Simulation summary

Q: What does SevenNet-l3i5 (machine-learned potential) give for trigonal ordered CuIn0.25Ga0.75O2 [P-3m1] (+1.5% biaxial strain in the (0001) plane)?
A: The cell volume per atom is 12 Å³ per atom.

Q: What does HSE06@PBE give for HfSnO4 [Cmmm] (+1.2% uniaxial strain along [001])?
A: The calculated energy gap is 4.1 eV.

Task: estimate the PBEsol result for hexagonal Si2Y (+3% biaxial strain in the (0001) plane) (remark: without LO-TO splitting).
Answer: highest Γ-point phonon frequency 349 cm-1

Q: What does PBEsol give for tetragonal ordered PbSi1.5Ge2.5 [I-4m2]?
A: The density of states N(E) averaged over approximately EF ± 0.2 eV is 0.101 states/eV per atom.

Experimentally, unstrained AlAs (F-43m) has a smallest direct gap of 3.1 eV (0 K, at zone centre).
Q: What does HSE06@PBE give for wurtzite AlAs [P63mc] (+1.5% shear strain between [0001] and [11-20])?
A: The calculated smallest valence-to-conduction band gap at the same k-point is 2.496 eV.

Q: What does PBEsol give for monoclinic CoNiO4Pd2 [P2/m] (-3% uniaxial strain along [001])?
A: The density of states N(E) averaged over approximately EF ± 0.2 eV is 0.518 states/eV per atom, the spin polarisation near the Fermi level is 53.64 %, the highest spin magnetic moment among all atomic sites is 0.622 Bohr magnetons, the E_strained − E_unstrained is 9.661 meV per atom and the uniaxial normal stress (compression negative) is -9.561 GPa.

Task: estimate the PBE result for vacancy-ordered double perovskite Cs2PbCl6 [Fm-3m].
Answer: calculated smallest valence-to-conduction band gap at the same k-point 1.408 eV

In experiments on ClRb (Fm-3m), the highest zone-centre phonon is 118 cm⁻¹ (film, far-infrared transmission).
Task: estimate the PET-OMat-S (machine-learned potential) result for B1 ClRb (at 0.5 GPa) (remark: without LO-TO splitting).
Answer: highest Γ-point phonon frequency 110 cm-1

Task: estimate the RPBE result for spinel Co3S4.
Answer: density of states N(E) averaged over approximately EF ± 0.4 eV 0.733 states/eV per atom

Q: What does PBEsol give for SnSi2O6 [C2] (remark: doubtful: it includes the strain energy of another functional's geometry)?
A: The formation enthalpy is -2.4 eV atom⁻¹.

Task: estimate the HSE06 result for cubic Rb4S4V [P-43m] (remark: doubtful: the run may have ended in a false, metastable or unconverged electronic or spin state).
Answer: highest spin magnetic moment among all atomic sites 1.208 Bohr magnetons

Q: What does PBE give for rhombohedral BiCu [R-3m] (on the lattice of CuIn)?
A: The density of states N(E) averaged over approximately EF ± 0.2 eV is 0.311 states/eV per atom and the ⟨vF⟩ is 13.81 10⁵ m/s.

Q: What does PBEsol give for monoclinic Pb7S5Te2 [C2/m] (+1.5% uniaxial strain along [010])?
A: The cell parameter a is 14.11 Å, the lattice constant b is 4.353 Å, the lattice constant c is 12.80 Å, the crystallographic density Dx is 7.928 g/cm^3, the average nearest-neighbor distance is 2.967 Å and the shortest bond length from S to its first coordination sphere is 2.912 Å.

Task: estimate the MACE-MPA-0 (machine-learned potential) result for tetragonal O6Pb2SnTi [P4mm].
Answer: elastic stiffness c11 223.4 GPa, elastic stiffness c12 62.82 GPa, elastic stiffness c13 67.90 GPa, elastic stiffness c33 70.34 GPa and elastic stiffness c44 -41.77 GPa

Task: estimate the PBE+rVV10L result for hexagonal N2TaTi [P-6] (remark: doubtful: it includes the strain energy of another functional's geometry).
Answer: formation enthalpy -1.4 eV atom⁻¹

Q: What does PBE give for monoclinic Co3NiSi8 [C2/m] (-2.4% uniaxial strain along [001])?
A: The cell volume per atom is 13 Å³ per atom.